crystal & space group & functional & result & experimental value \\
\hline
Na$_{5}$LiF$_{6}$ & P$\bar{3}$m1 & SevenNet-0 (machine-learned potential) & stiffness matrix element C44 29.52 GPa & - \\
BGaAlSb3 & P3m1 & PET-MAD-S 1.6 (machine-learned potential) & stiffness matrix element C44 33.35 GPa & - \\
hexagonal close-packed aluminum & - & CHGNet 0.3.0 (machine-learned potential) & stiffness matrix element C44 9.02 GPa; ν (Hill average) 0.401; longitudinal sound speed in the polycrystalline material 5.151 km s⁻¹; isotropic aggregate V$_{S}$ 2.091 km s⁻¹; Debye temperature (elastic) 276.2 K & Al (Fm-3m): Poisson's ratio = 0.35 (polycrystal, 295 K), longitudinal speed of sound = 6320 m/s (acoustic wave velocities); Al (fcc, Fm-3m): Debye temperature = 390 K (calorimetric, approximate); Al (phase not stated): transverse speed of sound = 3.04 km/s (298 K, orientation average) \\
ordered Ta$_{0.5}$Nb$_{0.5}$Ru & P4/mmm & PET-OMat-S (machine-learned potential) & stiffness matrix element C44 68.56 GPa; ν (Hill average) 0.350; longitudinal sound speed in the polycrystalline material 5.160 km s⁻¹; isotropic aggregate V$_{S}$ 2.477 km s⁻¹; Debye temperature (elastic) 327.9 K & - \\
VSiO4 & I41md & PBEsol & stiffness matrix element C44 162.3 GPa; ν (Hill average) 0.272; longitudinal sound speed in the polycrystalline material 10.19 km s⁻¹; isotropic aggregate V$_{S}$ 5.705 km s⁻¹; Debye temperature (elastic) 918.1 K & - \\
Ag & Fm-3m & PBE & stiffness matrix element C44 41.00 GPa & C44 = 46.1 GPa (fcc, 298 K) \\
InSbSe$_{3}$ & R3m & MACE-MPA-0+D3(BJ) (machine-learned potential) & stiffness matrix element C44 11.79 GPa; ν (Hill average) 0.337 & - \\
Pb$_{4}$Si$_{3}$C & P3m1 & SevenNet-l3i5 (machine-learned potential) & stiffness matrix element C44 7.48 GPa; ν (Hill average) 0.383; longitudinal sound speed in the polycrystalline material 3.057 km s⁻¹; isotropic aggregate V$_{S}$ 1.330 km s⁻¹; Debye temperature (elastic) 146.1 K & - \\